Computed values

compound	symmetry	case	measured	method	volume [Å³/atom]
zinc-blende BeSe	F-43m	-	-	AFQMC	16.9
Ca3Al2GaSi2NbO14	C2	-	-	SevenNet-l3i5 (machine-learned potential)	12.5
RbCsAg3AuP2	Cm	-	-	HISS+SOC	33.1
mercury zinc telluride HgZn2Te3	#5	-	-	DFT-r2SCAN	28.1
Hf2GeS4Se2	#8	-	-	rVV10	23.9
intermetallic Y2InSn	#38	-	-	DFT-r2SCAN	27.9
CdAl4Sb4S	#160	-	-	DFT-HSE06	28.6
wurtzite indium antimonide	-	under uniaxial strain of -0.75% in the [0001] direction	unstrained InSb (F-43m): volume = 33.85 Å³/atom (diffraction)	DFT-HSE06	34.9
Heusler NbCo2Al	-	ε_biax = +0.8% in the (001) plane	-	DFT-r2SCAN	13.2
In5AlP2As4	#146	-	-	MACE-MPA-0 (machine-learned potential)	27.4
barium rhodium silicide BaRhSi3	#42	-	-	BEEF-vdW	19.6
intermetallic ZrIrBi	#216	-	-	WC	22.0
ordered Rb3Au2Br0.5Cl0.5	#139	-	-	DFT-r2SCAN	34.0
Cu2CdSnS2Te2	Fmm2	at 2 GPa	-	DFT-r2SCAN	24.7
CaWO4 (calcium tungstate)	#141	-	CaWO4 (I41/a): volume = 13.03 Å³/atom (diffraction)	PET-OMAD-S (machine-learned potential)	14.9
NaYIn2I6	R3	-	-	DFT (LDA)	38.5